Simulation summary

r²SCAN+rVV10 gives Na2TiAs2 in Ibam a total (electronic + ionic) dielectric constant of 20.

r²SCAN+rVV10 gives P2 S6 Sn1 in C2 a total (electronic + ionic) dielectric constant of 10.

DFT (PBEsol) gives B2O3 (boron trioxide) in P3_2 a total (electronic + ionic) dielectric constant of 6. In experiments on B2O3 (amorphous), the static permittivity is 3.2 (trace sodium oxide impurity).

r2SCAN meta-GGA gives Li2GeO3 (lithium metagermanate) in Cmc2_1 a total (electronic + ionic) dielectric constant of 6. In the lab, Li2GeO3 (Cmc21) shows a static permittivity of 6.36 (powder, Hakki-Coleman microwave resonator).

r2SCAN meta-GGA gives SrNbO2N in I4cm a total (electronic + ionic) dielectric constant of 49.

r²SCAN+rVV10 predicts that Sc2(CN2)3 (scandium carbodiimide) in C2/m has a total (electronic + ionic) dielectric constant of 11.

r²SCAN+rVV10 gives Bi1 Li1 Sr1 in Pnma a total (electronic + ionic) dielectric constant of 18.

r²SCAN+rVV10 predicts that RhReAs2Te2 in P21212 has a total (electronic + ionic) dielectric constant of 32.

r2SCAN meta-GGA gives LiAlBr4 (lithium aluminum bromide) in Cmcm a total (electronic + ionic) dielectric constant of 8.

r2SCAN meta-GGA gives B1 Bi1 F6 in P1 a total (electronic + ionic) dielectric constant of 14.

r²SCAN+rVV10 predicts that β-lead monoxide has a total (electronic + ionic) dielectric constant of 75. As measured, it has a static permittivity of 25.9 (β-PbO massicot, orthorhombic).

r²SCAN+rVV10 predicts that I2 Nb1 Se2 in P-1 has a total (electronic + ionic) dielectric constant of 8.

r²SCAN+rVV10 gives Ag1 Rb1 Sb2 Te4 in R-3m a total (electronic + ionic) dielectric constant of 73.

r²SCAN+rVV10 gives B2 C2 Nb2 O11 in Cm a total (electronic + ionic) dielectric constant of 6.

r2SCAN meta-GGA predicts that F6 Sn1 Zr1 in R-3 has a total (electronic + ionic) dielectric constant of 17.

r2SCAN meta-GGA gives K1 Nb1 O6 W1 in P1 a total (electronic + ionic) dielectric constant of 54.

HSE06 hybrid DFT predicts that Ba2ZnF6 in I4/mmm has a total (electronic + ionic) dielectric constant of 23.

r2SCAN meta-GGA gives PbCN2 (lead cyanamide) in Pnma a total (electronic + ionic) dielectric constant of 42.

r²SCAN+rVV10 gives Ca1 H1 La1 N2 in R3m a total (electronic + ionic) dielectric constant of 37.

r²SCAN+rVV10 gives Ba2 I2 Te1 in R-3m a total (electronic + ionic) dielectric constant of 7.

r2SCAN meta-GGA predicts that PrLuO3 perovskite has a total (electronic + ionic) dielectric constant of 26.

r2SCAN meta-GGA predicts that Li2CN2 (lithium carbodiimide) in P6_3/mmc has a total (electronic + ionic) dielectric constant of 6.

r2SCAN meta-GGA gives La4 N2 O2 Se1 in R3m a total (electronic + ionic) dielectric constant of 31.

DFT (PBEsol) gives Ca1 F6 Pb2 in Immm a total (electronic + ionic) dielectric constant of 19.

r²SCAN+rVV10 predicts that K2Cu2HfTe4 in C222 has a total (electronic + ionic) dielectric constant of 9.

HSE06 hybrid DFT gives Li4 O5 Te1 in P-1 a total (electronic + ionic) dielectric constant of 18.

r2SCAN meta-GGA gives KBiS2 in R-3m a total (electronic + ionic) dielectric constant of 47.

r²SCAN+rVV10 gives chalcopyrite LiInTe2 in I-42d a total (electronic + ionic) dielectric constant of 9. When it is measured, the static permittivity is 7.9 (tetragonal).

r²SCAN+rVV10 gives MgAlF5 in C2/c a total (electronic + ionic) dielectric constant of 7.

DFT (PBEsol) predicts that Al2 C2 Ca1 in P-3m1 has a total (electronic + ionic) dielectric constant of 20.

r²SCAN+rVV10 predicts that MgP2O6 in P43212 has a total (electronic + ionic) dielectric constant of 5.

r²SCAN+rVV10 predicts that CsRb2K2F5 in Immm has a total (electronic + ionic) dielectric constant of 7.